DFT results

* NaH6PO6 (space group P212121): r²SCAN+D3(BJ)-ATM calculated minimum direct band gap 6.021 eV
* C7H8O (space group P21): N12 electron effective mass 1.88 m₀
* Rh3IrAl4 (space group P4/mmm, tetragonal), under biaxial strain of +1% in the (110) plane: GGA-PBEsol calculated energy band gap 0.00 eV
* MgCdSeTe (space group R3m, rhombohedral), under biaxial strain of -1% in the (10-10) plane: GLLB-SC calculated minimum direct band gap 2.204 eV
* NbPd2 (space group Immm, orthorhombic): HSE06 density of states within about 0.2 eV of the Fermi energy 0.451 states/eV per atom, ⟨vF⟩ 7.400 10⁵ m/s
* Lu6Bi2O (space group Fm-3m, cubic): MACE-MPA-0 (machine-learned potential) K0 42 GPa
* ThZrTiO6 (space group Cm), +1.6% uniaxial strain along [100]: MACE-MPA-0 (machine-learned potential) elastic strain energy 1.532 meV/atom, tension-positive uniaxial stress 2.199 GPa
* SrIr2B2 (space group Fddd): PET-OMat-S (machine-learned potential) average volume per atom 15.6 Å³/atom [experiment: volume = 15.19 Å³/atom (diffraction)]
* NpNi2Si2 (space group I4/mmm, tetragonal): GGA-PBEsol average volume per atom 14.4 Å³/atom
* In4GaB2P7 (space group Imm2, orthorhombic), under biaxial strain of +1% in the (010) plane: BLYP+D3(BJ) calculated minimum direct band gap 0.390 eV
* RbAuF4 (space group P4/mmm, tetragonal): HSE03 density of states within about 0.2 eV of the Fermi energy 0.103 states/eV per atom
* RuO4 (space group C2/c), at 2 GPa: HSE06+D3 electron effective mass 2.22 m₀
* AgAu2Sn4 (space group R-3m, rhombohedral): HSE06 (remark: doubtful: it includes the strain energy of another functional's geometry) heat of formation -0.05 eV per atom
* Ba2Zn7Tl (space group P-4m2, tetragonal): PET-OMat-S (machine-learned potential) (remark: without LO-TO splitting) highest optical phonon frequency at Γ 150 cm^-1
* Mg2Au2Ga (space group Fdd2, orthorhombic): PET-MAD-S 1.6 (machine-learned potential) heat of formation -0.42 eV per atom
* AgNaIn2Te4 (space group I-4, tetragonal): PET-OMat-S+D3(BJ) (machine-learned potential) K0 32 GPa